How well do first-principles methods describe C4H3N3O4 (P21/c)?

Volume: lab: 10.31 Å³/atom (295 K, diffraction) | calculated: r2SCAN+rVV10 9.64 Å³/atom